First-principles data

Task: estimate the LDA result for Al₃InN₄ in No. 221.
Answer: Hill-averaged shear modulus G_H 177.1 GPa, VRH-averaged elastic modulus E 429.1 GPa, elastic tensor component C11 404.1 GPa, elastic tensor component C12 169.5 GPa and elastic tensor component C44 233.4 GPa

Q: What does MEAM (force field) give for CoAl3 in P-6m2?
A: The Hill-averaged shear modulus G_H is 36.90 GPa, the VRH-averaged elastic modulus E is 99.66 GPa, the elastic tensor component C11 is 170.6 GPa, the elastic tensor component C12 is 109.4 GPa, the elastic tensor component C13 is 81.56 GPa and the elastic tensor component C33 is 132.4 GPa.

Task: estimate the PET-MAD-S 1.6 (machine-learned potential) result for MoZrN₂ in No. 58.
Answer: Hill-averaged shear modulus G_H 154.1 GPa, VRH-averaged elastic modulus E 390.6 GPa, Poisson's ratio (Hill) 0.268, isotropic aggregate V_P 7.809 km/s, polycrystalline shear wave velocity 4.399 km/s and Θ_D (elastic) 650.8 K

Q: What does GGA-PBEsol give for MgZnO2 in Pmc21?
A: The Hill-averaged shear modulus G_H is 42.69 GPa, the VRH-averaged elastic modulus E is 115.7 GPa, the Poisson's ratio (Hill) is 0.355, the isotropic aggregate V_P is 6.673 km/s and the polycrystalline shear wave velocity is 3.165 km/s.

Q: What does PET-OMat-S (machine-learned potential) give for YCoS₃ in No. 221?
A: The Hill-averaged shear modulus G_H is 9.06 GPa, the VRH-averaged elastic modulus E is 26.29 GPa, the elastic tensor component C11 is 111.8 GPa, the elastic tensor component C12 is 79.18 GPa and the elastic tensor component C44 is 5.99 GPa.

Q: What does PET-OMat-S+D3(BJ) (machine-learned potential) give for Al4B3P7 in Cm?
A: The Hill-averaged shear modulus G_H is 69.25 GPa, the VRH-averaged elastic modulus E is 172.0 GPa, the Poisson's ratio (Hill) is 0.242, the Vickers hardness H_V from an empirical formula is 10.46 GPa, the isotropic aggregate V_P is 8.779 km/s and the polycrystalline shear wave velocity is 5.123 km/s.

Task: estimate the MACE-MPA-0 (machine-learned potential) result for Ge₂SnTiO₆ in No. 160.
Answer: Hill-averaged shear modulus G_H 23.28 GPa, VRH-averaged elastic modulus E 63.88 GPa, elastic tensor component C11 172.2 GPa, elastic tensor component C12 100.9 GPa, elastic tensor component C13 38.80 GPa and elastic tensor component C33 101.4 GPa

As measured, GaN (P63mc) has a shear modulus of 123 GPa (isotropic average of measured elastic constants) and a Young's modulus of 308 GPa (single crystal).
Task: estimate the rev-vdW-DF2 result for GaN in P-6m2.
Answer: Hill-averaged shear modulus G_H 44.88 GPa, VRH-averaged elastic modulus E 115.1 GPa, elastic tensor component C11 400.6 GPa, elastic tensor component C12 204.6 GPa and elastic tensor component C13 19.27 GPa

Task: estimate the SevenNet-0 (machine-learned potential) result for CuBaF3 in Pm-3m.
Answer: Hill-averaged shear modulus G_H 13.89 GPa, VRH-averaged elastic modulus E 39.05 GPa, elastic tensor component C11 99.44 GPa, elastic tensor component C12 53.89 GPa, elastic tensor component C44 9.86 GPa and Poisson's ratio (Hill) 0.406

Q: What does MACE-MPA-0 (machine-learned potential) give for NbAg in Cmmm (on the lattice of MoAg)?
A: The Hill-averaged shear modulus G_H is 40.44 GPa and the VRH-averaged elastic modulus E is 114.2 GPa.

Q: What does GGA-PBEsol give for In2GaAs3 in I-4m2?
A: The Hill-averaged shear modulus G_H is 30.25 GPa, the VRH-averaged elastic modulus E is 77.56 GPa, the elastic tensor component C11 is 104.7 GPa, the elastic tensor component C12 is 26.28 GPa, the elastic tensor component C13 is 45.85 GPa and the elastic tensor component C33 is 87.97 GPa.

Q: What does PET-OMat-S (machine-learned potential) give for CoPt₄Ni₃ in No. 99?
A: The Hill-averaged shear modulus G_H is 79.09 GPa, the VRH-averaged elastic modulus E is 210.0 GPa, the elastic tensor component C11 is 278.6 GPa, the elastic tensor component C12 is 173.7 GPa, the elastic tensor component C13 is 165.1 GPa and the elastic tensor component C33 is 264.3 GPa.

Experimentally, KTaO3 (Pm-3m) has a shear modulus of 124 GPa, a Young's modulus of 316 GPa and a Poisson's ratio of 0.27.
Q: What does PET-OMat-S (machine-learned potential) give for potassium tantalate in No. 221?
A: The Hill-averaged shear modulus G_H is 120.9 GPa, the VRH-averaged elastic modulus E is 297.8 GPa, the highest Γ-point phonon frequency of the simulation cell is 890.7 cm⁻¹, the Poisson's ratio (Hill) is 0.231, the isotropic aggregate V_P is 7.122 km/s and the polycrystalline shear wave velocity is 4.212 km/s.

Task: estimate the GGA-PBEsol result for BaCaHf₂O₆ in No. 123.
Answer: Hill-averaged shear modulus G_H 90.34 GPa, VRH-averaged elastic modulus E 230.3 GPa, elastic tensor component C11 353.7 GPa, elastic tensor component C12 82.66 GPa and elastic tensor component C13 75.41 GPa

Q: What does MACE-MPA-0 (machine-learned potential) give for tungsten tetraboride in No. 71?
A: The Hill-averaged shear modulus G_H is 193.1 GPa and the VRH-averaged elastic modulus E is 465.3 GPa.

Q: What does PET-OMat-S (machine-learned potential) give for Y₃V₃Tl₂C₂ in No. 115?
A: The Hill-averaged shear modulus G_H is 53.69 GPa, the VRH-averaged elastic modulus E is 132.8 GPa, the elastic tensor component C11 is 170.6 GPa, the elastic tensor component C12 is 34.57 GPa, the elastic tensor component C13 is 42.07 GPa and the elastic tensor component C33 is 178.9 GPa.

Task: estimate the SevenNet-0 (machine-learned potential) result for zinc-blende SiGe in F-43m.
Answer: Hill-averaged shear modulus G_H 31.46 GPa, VRH-averaged elastic modulus E 83.07 GPa and energy relative to the Pmm2 phase 6.16 meV atom⁻¹

Q: What does PBE+D3(BJ) give for silicon disulfide in No. 205?
A: The Hill-averaged shear modulus G_H is 62.50 GPa, the VRH-averaged elastic modulus E is 158.1 GPa and the energy relative to the I-42d phase is 379.5 meV atom⁻¹.

Task: estimate the PET-OMat-S (machine-learned potential) result for Sn₃Pb₂Si in No. 8.
Answer: Hill-averaged shear modulus G_H 15.70 GPa, VRH-averaged elastic modulus E 40.95 GPa, Poisson's ratio (Hill) 0.304, isotropic aggregate V_P 2.999 km/s, polycrystalline shear wave velocity 1.591 km/s and Θ_D (elastic) 160.8 K

Q: What does PET-OMat-S (machine-learned potential) give for Pd₃Cu₃Sb₂ in No. 25?
A: The Hill-averaged shear modulus G_H is 34.75 GPa, the VRH-averaged elastic modulus E is 95.46 GPa, the Poisson's ratio (Hill) is 0.374, the isotropic aggregate V_P is 4.170 km/s, the polycrystalline shear wave velocity is 1.872 km/s and the Θ_D (elastic) is 250.7 K.

Task: estimate the PET-OMat-S (machine-learned potential) result for ScAlAs₂ in No. 156.
Answer: Hill-averaged shear modulus G_H 12.86 GPa, VRH-averaged elastic modulus E 35.89 GPa, elastic tensor component C11 79.72 GPa, elastic tensor component C12 40.14 GPa, elastic tensor component C13 46.29 GPa and elastic tensor component C33 96.20 GPa

Q: What does GGA-PBEsol give for KMgAs in No. 186?
A: The Hill-averaged shear modulus G_H is 9.38 GPa, the VRH-averaged elastic modulus E is 24.97 GPa, the elastic tensor component C11 is 64.59 GPa, the elastic tensor component C12 is 26.75 GPa and the elastic tensor component C13 is 4.63 GPa.

Experimentally, unstrained SrO (cubic, Fm-3m) has a Young's modulus of 143 GPa (293 K, polycrystal average from single-crystal data). Experimentally, unstrained SrO (rock salt, Fm-3m) has a shear modulus of 58.69 GPa (single crystal, 298 K, Hill average from single-crystal constants, ultrasonic pulse).
Q: What does PET-OMAD-S (machine-learned potential) give for strontium oxide in No. 225 (keeping the BaO lattice)?
A: The Hill-averaged shear modulus G_H is 26.21 GPa, the VRH-averaged elastic modulus E is 60.15 GPa, the elastic tensor component C11 is 40.47 GPa, the elastic tensor component C12 is 22.41 GPa and the elastic tensor component C44 is 51.55 GPa.

Q: What does MACE-MPA-0+D3(BJ) (machine-learned potential) give for CsBaClBr₂ in No. 123?
A: The Hill-averaged shear modulus G_H is 6.81 GPa, the VRH-averaged elastic modulus E is 17.90 GPa, the elastic tensor component C11 is 41.86 GPa, the elastic tensor component C12 is 2.08 GPa, the elastic tensor component C13 is 2.29 GPa and the elastic tensor component C33 is 47.34 GPa.